First-principles data

[r2SCAN] RbNaBe2F6 in P-1: bulk modulus = 21 GPa
[r2SCAN] monoclinic Sn3Rh2Cs2O10 in C2/m: bulk modulus = 122 GPa
[PBE] cubic Os3MoTa4 in Im-3m: bulk modulus = 275 GPa
[r²SCAN+rVV10] tetragonal niobium oxytrichloride (NbOCl3) in P-421m, no spin: bulk modulus = 18 GPa
[r2SCAN] hexagonal Cd3Hg2Ti3B4 in P-6m2: bulk modulus = 109 GPa
[r2SCAN] hexagonal W3V2C5 in P-6m2: bulk modulus = 354 GPa
[r²SCAN+rVV10] K2TlBi in Fm-3m: bulk modulus = 19 GPa
[r2SCAN] VRuP in P-62m: bulk modulus = 223 GPa
[r²SCAN+rVV10] rhombohedral Mn3CoTlO8 in R3m: bulk modulus = 65 GPa
[r2SCAN] PaNiSi in P63/mmc: bulk modulus = 149 GPa
[r²SCAN+rVV10] rhombohedral indium(III) selenide (In2Se3) in R3m: bulk modulus = 35 GPa; vs observed: bulk modulus 40 GPa (3-layer polytype, powder, synchrotron XRD in diamond anvil cell)
[r²SCAN+rVV10] rhombohedral PbAu3K3Po in R3m: bulk modulus = 21 GPa
[r²SCAN+rVV10] orthorhombic tantalum dioxychloride (TaO2Cl) in Cmmm: bulk modulus = 49 GPa
[r2SCAN] β-antimony tetroxide in C2/c: bulk modulus = 103 GPa; vs observed: bulk modulus 105 GPa (powder, 296 K, synchrotron XRD in a diamond anvil cell)
[PBE] orthorhombic Zr3OS in Cmcm: bulk modulus = 147 GPa
[r2SCAN] hexagonal PtTbAs in P63mc: bulk modulus = 122 GPa